Calculated properties

Crystal	Symmetry	System	Functional	Result	experimental value
Cs6AuCuO2	P-6m2, #187	-	PBEsol	a-axis length 7.765 Å; unit cell dimension c 7.014 Å	-
Ti2CN	P4/mmm	Zr substituting for Ti (next to 4 C and 2 N), 1 in 16	PBE	a-axis length 3.055 Å; unit cell dimension c 4.309 Å; average nearest-neighbor distance at the 6-coordinate dopant site 2.216 Å; atomic volume change ΔΩ/Ω_0 1.983 %	-
Pt2AgCu4Al3	Cm	-	PBE	a-axis length 12.17 Å; b lattice parameter 4.202 Å; unit cell dimension c 7.034 Å; ρ 9.187 g/cm³; mean NN distance 2.506 Å; β angle of the conventional unit cell 123.1 deg	-
K6MnO4	P63mc, #186	-	PBEsol	a-axis length 8.488 Å; unit cell dimension c 6.530 Å	-
HfZrSe4	C2/m, #12	-	PBE+D3(BJ)	a-axis length 13.71 Å; b lattice parameter 3.730 Å; unit cell dimension c 6.446 Å; ρ 6.685 g/cm³; mean NN distance 2.671 Å; β angle of the conventional unit cell 118.0 deg	-
Mo3ReS8	Cm, #8	-	PBE+D3(BJ)	a-axis length 10.84 Å; b lattice parameter 6.257 Å; unit cell dimension c 6.260 Å; ρ 5.968 g/cm³; mean NN distance 2.392 Å; β angle of the conventional unit cell 106.8 deg	-
RbLuO2	R-3m	-	r2SCAN	a-axis length 3.411 Å; unit cell dimension c 19.48 Å	a = 3.4, c = 19.15 Å (α-NaFeO2 type)
Ni2GeSi	Pmn21, #31	-	PBE	a-axis length 3.394 Å; b lattice parameter 5.327 Å; unit cell dimension c 5.739 Å; ρ 6.981 g/cm³; mean NN distance 2.322 Å; minimum interatomic distance 2.280 Å	-
Mo2GaC MAX phase	P63/mmc	B substituting for C, under -0.75% of biaxial strain in the (0001) plane (on the ordered crystal's own axes), 25% B	PBEsol	a-axis length 3.013 Å; unit cell dimension c 13.20 Å; average nearest-neighbor distance at the 6-coordinate dopant site 2.138 Å; atomic volume change ΔΩ/Ω_0 0.177 %	-
KMo3S3	P63/m, #176	-	PBEsol	a-axis length 8.741 Å; unit cell dimension c 4.400 Å	a = 8.72, c = 4.408 Å (Tl2Mo6Se6 type, powder, X-ray diffraction)
B2 TiRu	Pm-3m	-	PBE	a-axis length 3.081 Å	a = 3.067 Å (B2)
chalcopyrite cadmium germanium arsenide	-	-	PBEsol	a-axis length 5.940 Å; unit cell dimension c 11.33 Å; ρ 5.564 g/cm³; mean NN distance 2.494 Å; minimum interatomic distance 2.452 Å	a = 5.943 Å, density = 5.6 g/cm³ (crystalline state)
HfTi4N5	R-3m, #166	P substituting for N (site 2 of 3), site fraction 1/20	r2SCAN	a-axis length 3.077 Å; unit cell dimension c 37.42 Å; average nearest-neighbor distance at the 6-coordinate dopant site 2.318 Å; atomic volume change ΔΩ/Ω_0 3.027 %	-
rhombohedral barium titanium oxide	R3m, #160	Ta substituting for Ti, site fraction 1/7	PBE	a-axis length 5.727 Å; unit cell dimension c 7.018 Å; average nearest-neighbor distance at the 3-coordinate dopant site 2.013 Å; atomic volume change ΔΩ/Ω_0 -1.388 %	-
W3TaS7Se	P3m1, #156	P substituting for S (site 5 of 7), 14.3% P doping	PBE+D3(BJ)	a-axis length 3.187 Å; unit cell dimension c 24.40 Å; average nearest-neighbor distance at the 3-coordinate dopant site 2.521 Å; atomic volume change ΔΩ/Ω_0 -0.603 %	-
xenotime-type scandium arsenate	-	-	PBE	a-axis length 6.825 Å; unit cell dimension c 6.188 Å; ρ 4.237 g/cm³; mean NN distance 1.794 Å; minimum interatomic distance 1.717 Å	a = 6.71, c = 6.113 Å (zircon)
Ba2ZrTiO6	Fm-3m	Hf substituting for Zr, 1 in 4	PBEsol	a-axis length 8.137 Å; average nearest-neighbor distance at the 6-coordinate dopant site 2.085 Å; atomic volume change ΔΩ/Ω_0 -0.196 %	-
Pt2Al3	-	(10-10)-oriented film, with a thickness of about 11 Å	PBEsol	a-axis length 4.213 Å; b lattice parameter 5.184 Å; mean NN distance 2.481 Å; height difference Δz between the highest and lowest atoms 9.461 Å	-
silver tantalate	R-3c, #167	Mo substituting for Ta, site fraction 1/8	PBEsol	a-axis length 5.467 Å; unit cell dimension c 13.78 Å; average nearest-neighbor distance at the 6-coordinate dopant site 1.953 Å; atomic volume change ΔΩ/Ω_0 -0.527 %	-
Cd2SeTe	R3m, #160	vanadium substituting for Cd (next to 3 Se and 1 Te), site fraction 1/14	PBEsol	a-axis length 4.430 Å; unit cell dimension c 21.59 Å; average nearest-neighbor distance at the 4-coordinate dopant site 2.537 Å; atomic volume change ΔΩ/Ω_0 -0.900 %	-
stannous oxide	Pmn21, #31	-	rVV10	a-axis length 3.410 Å; b lattice parameter 5.887 Å; unit cell dimension c 3.926 Å; ρ 5.677 g/cm³; mean NN distance 2.167 Å; avg. interlayer spacing 5.887 Å	SnO (tetragonal, P4/nmm): density = 6.446 g/cm³
TaCr2	P63/mmc	-	PBEsol	a-axis length 4.839 Å; unit cell dimension c 7.965 Å; ρ 11.72 g/cm³; mean NN distance 2.535 Å; minimum interatomic distance 2.372 Å	a = 4.92, c = 8.05 Å (C14), density = 11.2 g/cm³ (C14)
CoNiAl2	P4/mmm	Fe substituting for Ni, 1 in 8	PBE	a-axis length 4.046 Å; unit cell dimension c 2.901 Å; average nearest-neighbor distance at the 8-coordinate dopant site 2.464 Å; atomic volume change ΔΩ/Ω_0 -0.313 %	-
ZrPtSi	Pnma, #62	-	PBE	a-axis length 6.650 Å; b lattice parameter 3.924 Å; unit cell dimension c 7.607 Å	a = 6.597, b = 3.902, c = 7.54 Å (powder XRD, on the paper's own axes)
In3Se2S	Cm, #8	-	PBE+D3(BJ)	a-axis length 16.54 Å; b lattice parameter 3.974 Å; unit cell dimension c 12.30 Å; ρ 5.284 g/cm³; mean NN distance 2.603 Å; β angle of the conventional unit cell 123.9 deg	-
TaSiC2	P3m1, #156	vanadium substituting for Si, site fraction 1/9	PBEsol	a-axis length 3.219 Å; unit cell dimension c 5.446 Å; average nearest-neighbor distance at the 4-coordinate dopant site 2.019 Å; atomic volume change ΔΩ/Ω_0 0.186 %	-
Cs2FI	P4/mbm	Se substituting for I, 1 in 8	r2SCAN	a-axis length 8.859 Å; unit cell dimension c 4.174 Å; average nearest-neighbor distance at the 14-coordinate dopant site 4.098 Å; atomic volume change ΔΩ/Ω_0 -0.993 %	-
Ge3Si5	Cmm2, #35	Ga substituting for Si (site 2 of 3), 2.5% Ga doping	PBE	a-axis length 7.877 Å; b lattice parameter 7.902 Å; unit cell dimension c 5.587 Å; average nearest-neighbor distance at the 4-coordinate dopant site 2.445 Å; atomic volume change ΔΩ/Ω_0 0.308 %	-
W3MoSe6Te2	Pmm2, #25	As substituting for Se (site 3 of 3), site fraction 1/12	PBE+D3(BJ)	a-axis length 3.325 Å; b lattice parameter 13.09 Å; unit cell dimension c 5.760 Å; average nearest-neighbor distance at the 3-coordinate dopant site 2.564 Å; atomic volume change ΔΩ/Ω_0 -0.592 %	-
InGaSe2	-	Cd substituting for In in a sheet, site fraction 1/9	PBE	a-axis length 3.969 Å; height difference Δz between the highest and lowest atoms 5.140 Å; average nearest-neighbor distance at the 4-coordinate dopant site 2.654 Å; areal strain based on area per atom 1.206 %	-
WSeTe	R3m, #160	-	PBE+D3(BJ)	a-axis length 3.395 Å; unit cell dimension c 19.90 Å; ρ 9.793 g/cm³; mean NN distance 2.603 Å; avg. interlayer spacing 6.633 Å	-
TiW2	P-3m1, #164	Nb substituting for Ti, site fraction 1/9	PBEsol	a-axis length 4.438 Å; unit cell dimension c 2.749 Å; average nearest-neighbor distance at the 8-coordinate dopant site 2.736 Å; atomic volume change ΔΩ/Ω_0 0.363 %	-